Calculated properties

| Crystal | Space group | Theory | Elastic constant C33 [GPa] | Elastic constant C44 [GPa] | Elastic constant C66 [GPa] | observed |
|---|---|---|---|---|---|---|
| tungsten tetraboride | P6_3/mmc | PBE0 | 1058 | 175 | 226 | - |
| L12 trinickel silicide | - | RPBE | 291 | 124 | 124 | - |
| calcite-type cadmium carbonate | - | revPBE+D3 | 93.0 | 33.8 | 42.8 | - |
| B2 LaAg | - | HSEsol | 79.4 | 26.0 | 26.0 | C44 = 20.9 GPa (270 K, elastic constant measurement) |
| antifluorite diberyllium boride | - | r²SCAN+D3 | 277 | 147 | 147 | - |
| sodium chlorate | P2_13 | RPBE | 30.4 | 9.5 | 9.5 | C44 = 11.7 GPa (single crystal, 293 K, ultrasonic) |
| sylvanite AgAuTe4 | - | r²SCANh | 78.7 | 15.5 | 24.0 | - |
| LaB6 | Pm-3m | revTPSS | 489 | 93.9 | 93.9 | C44 = 84 GPa (single crystal, 200 K, ultrasonic) |